Simulation summary

CsNdTe2 (space group R-3m, No. 166) was studied in r2SCAN (remark: not the ground state), where its density of states N(E) averaged over approximately E_F ± 0.2 eV equals 1.228 states/eV per atom, its mean carrier speed at the Fermi energy equals 1.119 10⁵ m/s, its spin polarisation in the vicinity of the Fermi level equals 98.01 % and its largest on-site spin moment equals 2.950 μ_B.

HfZrSe4 (space group P-4m2, No. 115) was studied in MACE-MPA-0 (machine-learned potential), where its frequency of the lowest Γ-point optical mode (negative values denote imaginary frequencies) equals -29.34 cm^-1.

Within PBEsol, FeIr2Ni (space group P-6m2, No. 187) is found to have a mean carrier speed at the Fermi energy of 3.147 10⁵ m/s, a spin polarisation in the vicinity of the Fermi level of 37.61 % and a largest on-site spin moment of 1.931 μ_B.

Within GFN1-xTB (tight binding), MoSSe (space group P-3m1, No. 164) (+4.5% uniaxial strain along [0001]) (remark: doubtful: it relaxed to a cell whose proportions differ from the given one's by over 8%) is found to have an elastic strain energy of 6.492 meV per atom and a tension-positive uniaxial stress of 2.084 GPa.

Within PBE+D3, Ga3AlO6 (space group Cm, No. 8) is found to have a computed E_g (direct) of 2.462 eV. In experiments on Al0.5Ga1.5O3 (alloy, monoclinic beta, C2/m), the band gap is 5.15 eV (film, XPS energy loss onset).

WMoO4 (space group P-6m2, No. 187) was studied in vdW-DF-C09, where its ΔH_f equals -2.2 eV per atom.

Within PBE, Mg3ZnO4 (space group Pm-3m, No. 221) (+2.4% shear strain between [001] and [110]) (remark: without LO-TO splitting) is found to have a highest optical phonon frequency at Γ of 506 cm^-1.

MgBi (space group P-6m2, No. 187) (+2% biaxial strain in the (0001) plane) was studied in PBEsol (remark: doubtful), where its elastic strain energy equals 3.209 meV per atom.

Cu4BiAs3S4 (space group Pm, No. 6) (-0.8% biaxial strain in the (001) plane) was studied in SevenNet-l3i5 (machine-learned potential), where its volume per atom equals 21 A^3/atom.

ScTaO4 (space group Pc, No. 7) (at 12 GPa) was studied in PBE0, where its computed E_g (direct) equals 5.929 eV.

Sr2MgReO6 (space group Fm-3m, No. 225) (+1.2% shear strain between [001] and [110]) was studied in MACE-MPA-0 (machine-learned potential), where its elastic strain energy equals 0.396 meV per atom and its shearing stress equals 0.827 GPa.

Pb2HfSnO6 (space group P4/mmm, No. 123) was studied in SCAN, where its computed energy gap equals 2.6 eV.

YSc2InN4 (space group I4/mmm) (-2.4% uniaxial strain along [110]) was studied in PBE, where its volume per atom equals 13 A^3/atom.

LaLi (space group Pm-3m, No. 221) (on the lattice of LaMg) was studied in PBEsol, where its avg. NN distance r_NN equals 3.382 Å and its avg. NN distance at the Li site (8 neighbors) equals 3.382 Å.

InGaS2 (space group P-6m2) (on the lattice of InGaSe2) was studied in PBE+D3(BJ), where its G_H equals 11.64 GPa, its Young's modulus E in the Hill approximation equals 26.32 GPa, its C11 equals 62.91 GPa, its C12 equals 11.99 GPa and its C13 equals 0.41 GPa.

Within LDA, PdNiSi (space group P-62m, No. 189) (+3% uniaxial strain along [0001]) is found to have a density of states N(E) averaged over approximately E_F ± 0.2 eV of 0.258 states/eV per atom.

Within MACE-MPA-0 (machine-learned potential), V3Sb2 (space group R-3m, No. 166) (-2% biaxial strain in the (0001) plane) is found to have an elastic strain energy of 10.02 meV per atom and a mean in-plane stress σ_∥ (positive = tensile) of -4.728 GPa.

Nb2CN (space group P4/nmm, No. 129) (-0.8% uniaxial strain along [001]) was studied in r2SCAN, where its computed energy gap equals 0.0 eV.

AuBe (space group P213) was studied in TPSS, where its volume per atom equals 13 A^3/atom. In experiments on it, the volume is 12.71 Å³/atom (diffraction).

MgZn2O3 (space group P3m1, No. 156) (at 8 GPa) was studied in PBEsol, where its relative change in volume ΔV/V_0 equals -5.081 %.

Pt2PdNiGe4 (space group Pm, No. 6) (at 6 GPa) was studied in WC, where its density of states N(E) averaged over approximately E_F ± 0.2 eV equals 0.285 states/eV per atom.

CdMgC2S6 (space group R-3, No. 148) (-0.5% biaxial strain in the (0001) plane) was studied in PBE, where its volume per atom equals 20 A^3/atom.

B1 LuS (-1% biaxial strain in the (110) plane) was studied in PBEsol, where its volume per atom equals 18 A^3/atom. Experiment gives unstrained LuS (Fm-3m) a volume of 18.82 Å³/atom (diffraction).

Within LDA, a two-dimensional (2D) nanosheet of CdTeMoO6 (+3% uniaxial strain in its plane, at right angles to a shortest lattice vector) is found to have an elastic strain energy of 2.154 meV per atom and a σ_2D (uniaxial, tensile positive) of 1.880 N/m.

Within SevenNet-0 (machine-learned potential), PdCo (space group P-3m1, No. 164) (-3% biaxial strain in the (0001) plane) (remark: not the ground state) is found to have an elastic strain energy of 29.13 meV per atom and a mean in-plane stress σ_∥ (positive = tensile) of -12.38 GPa.

Within r2SCAN, Ta2Nb2CN3 (space group I4/mmm, No. 139) (at 2.5 GPa) is found to have a relative change in volume ΔV/V_0 of -0.746 %.

PtCoNi2B2 (space group Fmm2, No. 42) (on the lattice of MnCoNi2B2) was studied in PBEsol, where its total magnetic moment per atom equals 0.1 μ_B/atom.

MoCoSi (space group F-43m, No. 216) was studied in PBEsol, where its Debye temperature derived from elastic moduli equals 485.1 K.

PtTe2 (space group P-3m1, No. 164) was studied in rev-vdW-DF2, where its ΔH_f equals -0.4 eV per atom. Experimentally, it has a formation enthalpy of -81 kJ/mol, or -0.28 eV/atom (powder, 298.15 K, calorimetry).

Within PET-OMat-S (machine-learned potential), MnFePdNi5 (space group Amm2, No. 38) (-1.5% biaxial strain in the (001) plane) is found to have a volume per atom of 12 A^3/atom.

HgO (space group F-43m) was studied in r2SCAN, where its volume per atom equals 18 A^3/atom. In experiments on HgO (Imm2), the volume is 16.13 Å³/atom (diffraction).

Within PET-MAD-S 1.6 (machine-learned potential), a two-dimensional (2D) nanosheet of Sn2PtS4Se2 (+1.6% biaxial strain in its plane) is found to have a frequency of the lowest Γ-point optical mode (negative values denote imaginary frequencies) of 57.29 cm^-1.